Simulation summary

In2Ir (#140) / PBEsol / mean atomic volume 19.7 Å³/atom
Be2MgN2 (#164) / MACE-MPA-0 (machine-learned potential) / mean atomic volume 7.6 Å³/atom [measured: volume 7.70 Å³/atom (diffraction)]
GaZnNS (#26) / SevenNet-l3i5 (machine-learned potential) / mean atomic volume 15.5 Å³/atom
RhNi2Zn3 (P4/mmm) / PBEsol / mean atomic volume 12.0 Å³/atom
CuNi2 (#141) / EAM (force field) / mean atomic volume 11.4 Å³/atom
CaSb2F12 (#5) / SevenNet-l3i5+D3(BJ) (machine-learned potential) / mean atomic volume 15.1 Å³/atom
InYN2 (#47) / PBEsol / mean atomic volume 13.4 Å³/atom
ordered Hg0.2Zn0.8S0.2Te0.8 (#160) / PBEsol / mean atomic volume 27.3 Å³/atom
Pt6CrV (#123) / SevenNet-l3i5 (machine-learned potential) / mean atomic volume 15.1 Å³/atom
YNiSn (P-62m) / PBEsol / mean atomic volume 19.3 Å³/atom [measured: YNiSn (Pnma): volume 20.30 Å³/atom (diffraction)]
LaHBr2 (#194) / rev-vdW-DF2 / mean atomic volume 25.2 Å³/atom
ordered W0.6Mo0.4S1.2Se0.8 (#8) / PET-OMat-S+D3(BJ) (machine-learned potential) / mean atomic volume 18.5 Å³/atom